Formula & Space group & Case & expt. & Theory & Result \\
\hline
TlMnF3 & Pm-3m & - & - & r²SCAN+U & magnetic moment 0.00 μB/atom \\
LuNaCs$_2$H$_6$ & #225 & - & - & GGA-PBE & bulk modulus 17 GPa \\
TlBSe3 & Cc & - & - & HSE06 & computed least direct gap 2.19 eV \\
W5Si3-type Cr$_5$Si$_3$ & - & - & density = 5.9 g/cm³ (tetragonal, from X-rays) & GGA-PBE & density 6.07 g/cm³; energy above competing phases 46 meV/atom; cohesive energy 4.59 eV/atom; states at Fermi level 0.89 per eV per atom \\
Pb$_2$Cs$_2$S$_3$ & #199 & - & - & r²SCAN+rVV10 & formation energy -0.93 eV/atom \\
GaOs$_2$Ta$_2$ & #166 & - & - & r²SCAN & bulk modulus 261 GPa \\
LiNa$_5$O$_3$ & #13 & - & - & GGA-PBE & formation energy -1.27 eV/atom \\
Al$_4$O$_9$B$_2$ & #165 & - & - & r²SCAN & electronic permittivity by r2SCAN 2.80 \\
SnCuCe & #186 & - & saturation moment per atom = 0.3333 μB (in a saturating field, 5 K, VSM magnetisation at 80 kOe) & r²SCAN & magnetic moment 0.00 μB/atom \\
La2PoI2 & R-3m & - & - & r²SCAN+rVV10 & formation energy -1.56 eV/atom \\
KFeCr2O8 & C2/m & - & - & r²SCAN & magnetic moment 0.00 μB/atom \\
Nb$_8$Sb & #148 & - & - & GGA-PBE & density 8.65 g/cm³; energy above competing phases 63 meV/atom; cohesive energy 6.58 eV/atom; states at Fermi level 1.05 per eV per atom \\
Fe$_2$BaOSe$_2$ & #123 & - & - & r²SCAN & spin polarisation of a current along its best direction 0.0 %; largest altermagnetic splitting 0.00 eV; mean altermagnetic splitting 0.000 eV; lead of the best altermagnetic order over the best other -21.2 meV per magnetic atom \\
Lu2O3 & Pnma & no spin & Lu2O3 (Ia-3): formation enthalpy = -1877 kJ/mol (powder, 298.15 K, assessed combustion calorimetry) & HSE06 & formation energy -3.56 eV/atom \\
Ba2TeF2 & P4/mmm & - & - & r²SCAN+rVV10 & volume 26.6 Å³/atom \\
LiCu3Ru2O6 & C2/m & - & - & r²SCAN & formation energy -1.06 eV/atom \\